DFT results

compound	symmetry	case	expt.	method	result
monoclinic Ca₈Ga₈O₁₉	Cm	-	-	r2SCAN	net spin moment 0.00 μ_B/atom
tetragonal Al₂GeSe	I4̄2d	-	-	HSE06	calculated minimum vertical gap between the valence and conduction bands 2.00 eV
Y2HfN3	Immm	-	-	r2SCAN	net spin moment 0.00 μ_B/atom
rhombohedral NdGa₃(BO₃)₄ (neodymium gallium borate)	R32	-	-	r2SCAN	volumetric mass density 4.99 g/cm3; decomposition energy (negative if stable) 8 meV atom⁻¹
gamma-germanium telluride	Pnma	-	GeTe (Fm-3m): volume 26.81 Å³/atom (diffraction)	r2SCAN+rVV10	atomic volume 26.7 Å³ per atom
Ag3Hg2In3Te8	P-4	-	-	r2SCAN	formation energy from the elements -0.33 eV atom⁻¹
rhombohedral CaGdO₂	R3̄m	-	-	r2SCAN	net spin moment 0.00 μ_B/atom
orthorhombic BaCa₂RhO₅	Immm	-	-	r2SCAN	atomic volume 13.8 Å³ per atom
β-sodium aluminate	-	(010) surface	-	r2SCAN	surface formation energy 1.60 J/m2
monoclinic Cu₂ZrTe₂Se	C2/m	-	-	HSE06	net spin moment 0.00 μ_B/atom
tetragonal CuCd₂InSe₄	I4̄2m	-	-	r2SCAN	atomic volume 26.6 Å³ per atom
hexagonal V₄GaC₃	P6₃/mmc	-	-	r2SCAN	atomic volume 10.3 Å³ per atom
monoclinic CrV₂S₄	C2/m	-	-	r2SCAN	maximum atomic magnetic moment μ_max 2.66 μ_B; spontaneous magnetization 0.00 T; magnitude of the spin polarization at the Fermi level 0.00 %; energy by which FM order is favored over the best competing order -113 meV per magnetic atom
tetragonal HfTi₄Bi₄	I4/m	-	-	r2SCAN	second-highest principal plasma energy divided by the highest 0.39; α_sol (flat surface) 51 %; visible light transmittance of a film 200 nm thick 0.00 %; −Re(ε)/Im(ε) at a wavelength of 555 nm 0.00; reflectance (555 nm) 47 %; reflectance difference between polarizations at 555 nm 5 points
orthorhombic Ba₄AlSi₃	Pmm2	-	-	r2SCAN	formation energy from the elements -0.46 eV atom⁻¹
zinc-blende AlAs	F-43m	-	-	a thermal average over PBEsol's bands (fitted to HSE06's)	electron conductivity effective mass (HSE06) 0.326 m_0